| crystal | symmetry | case | observed | functional | remark | result |
|---|---|---|---|---|---|---|
| TlI5 | Immm | - | - | r²SCAN+rVV10 | - | density 5.23 g/cm³; cohesive energy 1.78 eV/atom |
| CaBa2TeO6 | Fm-3m | - | - | G0W0 with spin-orbit coupling | - | calculated band gap 6.10 eV |
| barium diazide | I4/mmm | - | Ba(N3)2 (P21/m): static permittivity 7.7 | HSE06 | - | static dielectric constant 7.0 |
| PbHfS3 | R3c | - | - | r²SCAN, of the electrons alone, at long wavelengths | - | birefringence 0.191; refractive index 3.115 |
| NbW3 | Fm-3m | - | - | PBEsol, at 300 K with vibrations | - | volume at 300 K with vibrations by PBEsol 16.12 Å³ per atom |
| WZn3N4 | P-43m | - | - | r2SCAN | - | hole mass in the heaviest direction 1.13 mₑ; holes' distance to the next band at their edge 1.53 eV; electrons' least distance to the next band, among the states near their edge 0.00 eV; holes' least distance to the next band, among the states near their edge 0.97 eV; mean mass of the heavier carrier 1.13 mₑ; ratio of the heavier carrier's mean mass to the lighter one's 1.03 |
| V2Tl2K2O7 | P-3m1 | - | - | r2SCAN | - | volume 17.7 Å³/atom |
| InKF3 | P-1 | - | - | r2SCAN | - | highest vibration at Γ, without the longitudinal shift 506 cm⁻¹; scattering efficiency of the strongest Raman line between 120 and 400 cm⁻¹ 51.9 10⁻⁹ per cm and steradian; scattering efficiency of all the Raman lines between 120 and 400 cm⁻¹, longitudinal ones aside 201.8 10⁻⁹ per cm and steradian; share of the strongest Raman line between 120 and 400 cm⁻¹ in the spectrum's area 16 % |
| KNaMg2F6 | I4mm | - | - | r2SCAN | - | volume 12.2 Å³/atom |
| AgCuNa4Sb2 | C2/m | - | - | r²SCAN+rVV10 | - | volume 24.8 Å³/atom |
| CdAgCsTe2 | P21/c | temperature: 300 | - | r²SCAN+rVV10 | - | lattice thermal conductivity in its best direction at 300 K by the Boltzmann equation in r2SCAN 0.40 W/(m K); mean lattice thermal conductivity with one isotope of each element at 300 K by the Boltzmann equation in r2SCAN 0.37 W/(m K); share of the heat-carrying phonons' scattering that is by four-phonon collisions at 300 K by the Boltzmann equation in r2SCAN 20 %; free path beyond which half of the heat is carried at 300 K by the Boltzmann equation in r2SCAN 17.7 nm |
| ordered K0.25Li0.75Br | I-42m | - | - | G0W0 from r²SCAN | - | least direct gap by G0W0 from r2SCAN 7.38 eV; excess of the least direct gap over the band gap by G0W0 from r2SCAN 0.00 eV |
| potassium tetracyanothallate(III) | Cmmm | - | - | r2SCAN | - | density 2.46 g/cm³; energy above competing phases 546 meV/atom; cohesive energy 4.86 eV/atom |
| Zn(NH3)CN2 | P212121 | - | - | r²SCAN+rVV10 | - | change of the mean refractive index with pressure 22.56 10⁻³ per GPa; largest stress-optic coefficient 40.4 per TPa; largest acousto-optic figure of merit for longitudinal sound 16.07 10⁻¹⁵ s³/kg; largest Brillouin figure n⁷p²/ρv 383.1 10⁻⁹ m² s/kg |
| AlGa2NaF6 | Fm-3m | - | - | r²SCAN, of the electrons alone, at long wavelengths | - | refractive index 1.730; birefringence 0.000 |
| caesium hexafluoroantimonate | R-3 | gap: HSE06, wavelength: 589, thickness: 500 | - | r2SCAN | - | calculated Kane energy of the transition across the least direct gap 0.00 eV |
| LaB2N3 | Cm | - | - | PBEsol, harmonic | - | lowest optical phonon at Γ (negative if imaginary) by PBEsol 204 cm⁻¹; highest phonon at Γ without the LO shift by PBEsol 1180 cm⁻¹; lowest phonon among the waves that double the cell (negative if imaginary) by PBEsol 50 cm⁻¹; most imaginary phonon (negative, or 0 if there is none) by PBEsol 0 cm⁻¹; top of the phonon spectrum by PBEsol 1336 cm⁻¹; mean phonon frequency by PBEsol 598 cm⁻¹ |
| Al5NiLi | P4/mmm | - | - | r2SCAN | - | density 3.10 g/cm³; cohesive energy 3.74 eV/atom; states at Fermi level 0.289 per eV per atom |
| In2Se2S | Cc | gap: own, wavelength: 589, thickness: 500 | - | PBEsol with independent particles and PBEsol's gap, at long wavelengths | - | long-wave refractive index by independent particles 2.93; long-wave birefringence by independent particles 0.016 |
| RaSn2P2 | Pnma | - | - | r2SCAN | - | net magnetic moment 0.00 μB/atom |
| Ca2GeAsCl5 | P3m1 | - | - | r²SCAN+rVV10 | or more | electron mass in the heaviest direction 50 mₑ; hole mass in the heaviest direction 50 mₑ |
| ZrNi2Al5 | I4/mmm | - | - | PBEsol | - | phonon-limited resistivity at 300 K along the best direction 11.55 μΩ cm; ratio of the highest to the lowest resistivity by direction 2.20; phonon-limited resistivity at 77 K by Ziman's formula 1.67 μΩ cm; rise of the phonon-limited resistivity with temperature at 300 K 0.385 % per K; Drude lifetime of the electrons at 300 K 20.5 fs; plasma energy in PBEsol 4.11 eV |
| CuScAsBr | P-3m1 | - | - | HSE06 | - | calculated least direct gap 2.02 eV |
| CdBi2S4 | C2/m | - | - | r²SCAN+D4, averaged at 300 K | - | mean hole mass 1.036 mₑ |
| Zn2SiS4 | I-4 | - | - | HSE06 | - | calculated band gap 3.80 eV |
| CdTl2As2Te5 | R3m | - | - | r2SCAN | - | density 6.80 g/cm³; energy above competing phases 49 meV/atom; cohesive energy 2.42 eV/atom |
| ordered BaSe0.5S0.5 | R-3m | - | - | HSE06 | - | net magnetic moment 0.00 μB/atom |
| La2SbTe | R-3m | - | - | PBEsol | - | formation energy -1.47 eV/atom |
| LuPd2Sn | Fm-3m | - | resistivity 64.4 μΩ cm (polycrystal, 300 K, ac van der Pauw four-probe) | r2SCAN | - | phonon-limited resistivity at 300 K 41.8 μΩ cm |
| NbSbS2 | R-3m | wavelength: 633, thickness: 10 | - | r2SCAN | - | chroma C* 6; share of sunlight that a flat surface absorbs 32 %; transmittance of daylight through a film 10 nm thick 32 %; width of the hyperbolic range of photon energy 0.00 eV; contrast of the reflectance between polarisations at 633 nm 21 points |
| Cu2SbS4 | P-3m1 | - | - | r2SCAN | - | volume 19.9 Å³/atom |
| Sn2SeS | P21/m | - | - | rev-vdW-DF2 | - | density 5.56 g/cm³; energy above competing phases 6 meV/atom |